Simulation summary

Calculations on Ba3Yb2O5Te (space group P4/mmm) with hybrid DFT (HSE06) yield a calculated smallest direct gap of 3.01 eV. With hybrid DFT (HSE06), we obtain for cubic double perovskite Ba2ZnWO6 a calculated smallest direct gap of 4.56 eV, a calculated SOC-corrected band gap of 4.46 eV and a calculated spin-orbit-corrected direct band-gap energy of 4.54 eV. Calculations on AgCuHgGeSe4 (space group No. 82) with hybrid DFT (HSE06) yield a calculated smallest direct gap of 0.42 eV, a calculated SOC-corrected band gap of 0.34 eV and a calculated spin-orbit-corrected direct band-gap energy of 0.34 eV. With r2SCAN+rVV10, we obtain for C10H10Cl6CoN2 (space group No. 2) a calculated smallest direct gap of 1.63 eV. With hybrid DFT (HSE06), we obtain for GdNpO4 (space group P4/mmm) a calculated smallest direct gap of 2.33 eV. Calculations on Gd(CO3)F (space group P-62m) with hybrid DFT (HSE06) yield a calculated smallest direct gap of 6.88 eV. Calculations on C40H28CuN2O6 (space group No. 2) with hybrid DFT (HSE06) yield a calculated smallest direct gap of 2.27 eV. Calculations on CsTlMo2O8 (space group No. 164) with hybrid DFT (HSE06) yield a calculated smallest direct gap of 4.74 eV, a calculated SOC-corrected band gap of 4.75 eV and a calculated spin-orbit-corrected direct band-gap energy of 4.75 eV. With hybrid DFT (HSE06), we obtain for Tl3AsS4 (space group No. 62) a calculated smallest direct gap of 2.22 eV, a calculated SOC-corrected band gap of 2.08 eV and a calculated spin-orbit-corrected direct band-gap energy of 2.12 eV. Measurements on Tl3AsS4 (Pnma) find a band gap of 1.8 eV. Calculations on KAlCr2O8 (space group No. 164) with hybrid DFT (HSE06) yield a calculated smallest direct gap of 3.64 eV and a calculated SOC-corrected band gap of 3.64 eV. With hybrid DFT (HSE06), we obtain for Pb3Zn3PoO6(PO4)2 (space group No. 150) a calculated smallest direct gap of 3.60 eV, a calculated SOC-corrected band gap of 3.47 eV and a calculated spin-orbit-corrected direct band-gap energy of 3.56 eV. With hybrid DFT (HSE06), we obtain for C11H9F2N3O2 (space group No. 4) a calculated smallest direct gap of 5.14 eV and a calculated SOC-corrected band gap of 5.14 eV. With DFT (r2SCAN), we obtain for Sr2MgMoO6 (space group No. 12) a calculated smallest direct gap of 2.57 eV. Measurements on Sr2MgMoO6 (I4/m) find a band gap of 2.7 eV (powder, diffuse reflectance). Calculations on KZnUN3 (space group P21/m) with DFT (r2SCAN) yield a calculated smallest direct gap of 1.22 eV and a calculated SOC-corrected band gap of 1.06 eV. With r2SCAN+rVV10, we obtain for Na2Pb3Te4 (space group No. 12) a calculated smallest direct gap of 1.52 eV and a calculated SOC-corrected band gap of 0.93 eV. With hybrid DFT (HSE06), we obtain for Cr2SnV3(PO4)6 (space group No. 1) a calculated smallest direct gap of 0.53 eV. Calculations on Cs5TaS4Br2 (space group No. 38) with r2SCAN+rVV10 yield a calculated smallest direct gap of 3.42 eV and a calculated SOC-corrected band gap of 3.33 eV. Calculations on FrHTe (space group No. 38) with hybrid DFT (HSE06) yield a calculated smallest direct gap of 1.59 eV, a calculated SOC-corrected band gap of 1.07 eV and a calculated spin-orbit-corrected direct band-gap energy of 1.41 eV. Calculations on lithium sodalite (Li4Al3Si3O12Cl) with hybrid DFT (HSE06) yield a calculated smallest direct gap of 6.94 eV and a calculated SOC-corrected band gap of 6.92 eV. Calculations on TlMgTiCl6 (space group No. 9) with hybrid DFT (HSE06) yield a calculated smallest direct gap of 2.67 eV and a calculated SOC-corrected band gap of 2.66 eV. Calculations on Fr2IBr (space group No. 166) with hybrid DFT (HSE06) yield a calculated smallest direct gap of 4.60 eV, a calculated SOC-corrected band gap of 4.25 eV and a calculated spin-orbit-corrected direct band-gap energy of 4.25 eV. Calculations on Sr3CdTa2O9 (space group No. 5) with DFT (r2SCAN) yield a calculated smallest direct gap of 4.41 eV and a calculated SOC-corrected band gap of 4.09 eV. Calculations on C11H16O3 (space group No. 20) with hybrid DFT (HSE06) yield a calculated smallest direct gap of 7.66 eV and a calculated SOC-corrected band gap of 7.66 eV. With GW (G₀W₀@HSE06), we obtain for CaVO3 (space group P-1) a calculated smallest direct gap of 1.54 eV, a calculated SOC-corrected band gap of 1.47 eV, a quasiparticle residue at the top of the valence band of 0.73 and a quasi-particle pole strength at the conduction band bottom of 0.74.